Simulation summary

Crystal; Symmetry; experiment; Functional; Remark; Formation enthalpy [eV/atom]
Cr2Ba3O8; R-3m; -; revPBE; -; -2.4
MoPt2-type VPt2; Immm; formation enthalpy = -111.6 kJ/mol (direct synthesis calorimetry at 1473 K); revTPSS; -; -0.6
LuCd4O10B3; Cm; -; optB88-vdW; -; -2.2
hexagonal CrH; P63/mmc; formation enthalpy = -6 kJ/mol (298 to 423 K); r2SCAN+D4; -; 0.0
D022 Al3Ta; I4/mmm; formation enthalpy = -95.3 kJ/mol (298 K, Knudsen effusion mass spectrometry); DFT (PBEsol); -; -0.3
Rh2Lu Laves phase; -; -; SCAN; -; -0.8
RbC8; Fddd; formation enthalpy = -47.8 kJ/mol; rVV10; -; 0.0
CdCl2; R-3m; formation enthalpy = -391 kJ/mol (298 K); revTPSS; it relaxed far from the starting structure; -1.1
alpha-MoO3; -; formation enthalpy = -755 kJ/mol (298 K); vdW-DF-cx; -; -2.0
Os4LaSb12; Im-3; -; HSEsol; -; -0.3
InRbS2; C2/c; -; DFT-LDA; -; -1.0
beta-K2SO4; -; formation enthalpy = -1437 kJ/mol, or -2.128 eV/atom (298 K); PBE0; -; -2.0